Simulation summary

With HSE06, we obtain for Na2LiSbS4 (I-42m) a calculated direct gap Eg^dir of 3.22 eV.
With HSE06, we obtain for ZrO2 (Pbcn) a calculated direct gap Eg^dir of 5.97 eV. Experimentally, ZrO2 (monoclinic, P21/c) has a smallest direct gap of 5.3 eV (electron energy loss spectroscopy).
Calculations on ZnF2 (zinc(II) fluoride) (#62) (spin-restricted) with r2SCAN yield a calculated direct gap Eg^dir of 4.54 eV. Experiment gives ZnF2 (P42/mnm) a band gap of 7.0 eV.
Calculations on Cu3PS4 (copper(I) tetrathiophosphate) (#31) with HSE06 yield a calculated direct gap Eg^dir of 2.34 eV.
Calculations on wurtzite-derived Zn3WN4 with HSE06 yield a calculated direct gap Eg^dir of 4.08 eV and a calculated E_gap with SO coupling of 3.85 eV. Experiment gives it a band gap of 4.0 eV (powder, diffuse reflectance).
With HSE06, we obtain for Ba2Si (Fm-3m) a calculated direct gap Eg^dir of 0.39 eV, a calculated density of 3.93 g/cc and an energy relative to the most stable decomposition products of 31 meV atom⁻¹.
With HSE06, we obtain for SrYO2I (#63) a calculated direct gap Eg^dir of 4.35 eV, a calculated density of 4.79 g/cc and an energy relative to the most stable decomposition products of 103 meV atom⁻¹.
With HSE06, we obtain for In2AsSeBr (#31) a calculated direct gap Eg^dir of 1.55 eV, a calculated density of 4.63 g/cc and an energy relative to the most stable decomposition products of 12 meV atom⁻¹.
Calculations on YGeTe3 (#148) with optB86b-vdW yield a calculated direct gap Eg^dir of 0.90 eV.
With r2SCAN, we obtain for SrCeO3 (strontium cerium oxide) (#62) a calculated direct gap Eg^dir of 2.58 eV.
Calculations on AuSiP (#160) with HSE06 yield a calculated direct gap Eg^dir of 1.65 eV and a calculated density of 6.95 g/cc.
With HSE06, we obtain for BeCO3 (beryllium carbonate) (#36) a calculated direct gap Eg^dir of 6.47 eV.